{"compound": "E-phase NiSiTi", "system": "(001) face, 13.9 Å thick film", "method": "DFT-r2SCAN", "workfunction [eV]": 3.90}
{"compound": "monoclinic GeN2OSi", "space_group": "P21, No. 4", "system": "(001) face, 19.3 Å thick film", "method": "DFT-PBEsol", "average nearest-neighbor distance [Å]": 1.700, "z_max − z_min of the slab's atomic positions [Å]": 17.57, "minimum atomic pair distance r_min [Å]": 1.634}
{"compound": "GeSi5N8", "space_group": "I-4", "system": "C substituting for N (next to 1 Ge and 2 Si), 1 in 16", "method": "DFT-PBEsol", "calculated largest spacing between adjacent energy levels near the Fermi level [eV]": 2.184, "calculated gap between the highest occupied and lowest unoccupied levels [eV]": 0.751}
{"compound": "monoclinic AlAs5GaIn3", "space_group": "Cm, No. 8", "system": "neutral In antisite on the As site (next to 3 Al and 1 In), periodic cell with 30 atoms", "method": "DFT (LDA)", "remark": "doubtful", "total spin moment ms of the cell [μ_B]": 0.220, "largest local spin magnetic moment μ_spin [μ_B]": 0.073}
{"compound": "beta-SrSi2", "space_group": "I41/amd", "system": "Ca substituting for Sr, 1 in 10", "method": "DFT-r2SCAN", "unit-cell edge length a [Å]": 4.434, "c-axis lattice parameter [Å]": 13.77, "mean distance between the dopant and its 12 nearest neighbours [Å]": 3.257, "change in average atomic volume [%]": -0.997}
{"compound": "trigonal CdSe2Zn", "space_group": "P3m1, No. 156", "method": "DFT-PBE", "unit-cell edge length a [Å]": 4.207, "c-axis lattice parameter [Å]": 6.955, "density [g/cm3]": 5.230, "average nearest-neighbor distance [Å]": 2.538, "minimum atomic pair distance r_min [Å]": 2.483}
{"compound": "orthorhombic C6LiNa5", "space_group": "Imm2, No. 44", "system": "(010) face, 12.1 Å thick film", "method": "DFT (LDA)", "remark": "doubtful: it includes the strain energy of another functional's geometry", "surface energy per unit area [J/m^2]": 0.46}
{"compound": "monoclinic AsPS6V2", "space_group": "Cm, No. 8", "method": "PET-OMat-S (machine-learned potential)", "remark": "doubtful: it includes the strain energy of another functional's geometry", "ΔEf [eV/atom]": -0.48}
{"compound": "trigonal AlInN2", "space_group": "P3m1, No. 156", "system": "Si-for-Al substitution, substitution level 1/9", "method": "DFT (LDA)", "energy of substitution [eV]": 1.55}
{"compound": "monoclinic Ga4N6ScY", "space_group": "Cm, No. 8", "method": "PW91", "calculated largest spacing between adjacent energy levels near the Fermi level [eV]": 2.594, "calculated gap between the highest occupied and lowest unoccupied levels [eV]": 2.594}
{"compound": "rhombohedral In2SeTe", "space_group": "R3m, No. 160", "system": "sheet, 2-layer-thick film", "method": "rev-vdW-DF2", "cleaving energy [J/m^2]": 0.27}
{"compound": "rhombohedral GeSeSnTe", "space_group": "R3m, No. 160", "method": "PET-MAD-S 1.6 (machine-learned potential)", "remark": "without LO-TO splitting", "highest phonon wavenumber at q = 0 (without LO–TO splitting) [1/cm]": 177}
{"compound": "trigonal CMo3N3Nb", "space_group": "P3m1, No. 156", "system": "neutral Nb antisite on the Mo site (site 1 of 3), 32-atom cell, μi = μi(pure element)", "method": "DFT-PBEsol", "energy of formation [eV]": -1.58}
{"compound": "cubic antiperovskite Ca3NSb", "observed": "a = 4.854 Å (powder X-ray diffraction)", "method": "DFT-PBEsol", "unit-cell edge length a [Å]": 4.810, "density [g/cm3]": 3.819, "average nearest-neighbor distance [Å]": 2.604, "mean separation ⟨d⟩ between nitrogen and its 6 closest neighbors [Å]": 2.405}
{"compound": "rhombohedral Al3O6V", "space_group": "R-3, No. 148", "method": "AM05", "remark": "doubtful", "density of states N(E) averaged over approximately EF ± 0.4 eV [states/eV per atom]": 0.192, "spin polarisation of the electronic states near the Fermi level [%]": 82.38}
{"compound": "NiAs-type STi", "system": "(10-10) face, 8.5 Å thick film", "method": "DFT-PBE", "surface energy per unit area [J/m^2]": 1.08}
{"compound": "In6TeSe2S3", "space_group": "Cm", "system": "sheet, 1 layer", "method": "PBE+D4", "remark": "doubtful", "CBM depth below vacuum [eV]": 4.58}
{"compound": "rhombohedral C5Mo2Si3", "space_group": "R3m, No. 160", "method": "DFT-r2SCAN", "density of states N(E) averaged over approximately EF ± 0.4 eV [states/eV per atom]": 0.334}
{"compound": "rhombohedral BiSbSeTe2", "space_group": "R3m, No. 160", "system": "sheet, 1L", "method": "LDA+SOC", "remark": "doubtful", "IP [eV]": 5.69}
{"compound": "TiGeSi", "space_group": "Fdd2", "system": "(100) surface, 3.7 Å film", "method": "BLYP", "density of states N(E) averaged over approximately EF ± 0.4 eV [states/eV per atom]": 0.774}
{"compound": "tetragonal AlIn2Sb3", "space_group": "I-4m2, No. 119", "system": "(100) face, 6.9 Å thick film", "method": "DFT-PBE", "average nearest-neighbor distance [Å]": 2.789, "z_max − z_min of the slab's atomic positions [Å]": 5.252, "minimum atomic pair distance r_min [Å]": 2.690}
{"compound": "Sc2AlGaO6", "space_group": "Cm", "method": "SevenNet-l3i5 (machine-learned potential)", "speed of sound (shear waves, polycrystal) [km s⁻¹]": 3.890, "Debye temperature (elastic) [K]": 577.9}
{"compound": "trigonal GeSi2Sn", "space_group": "P3m1, No. 156", "system": "Bi-for-Sn substitution (next to 3 Ge and 1 Si), 12.5% Bi doping", "method": "DFT-r2SCAN", "density of states N(E) averaged over approximately EF ± 0.4 eV [states/eV per atom]": 0.125}
{"compound": "trigonal C3NbTaV", "space_group": "P3m1, No. 156", "method": "MS2", "density of states N(E) averaged over approximately EF ± 0.4 eV [states/eV per atom]": 0.388}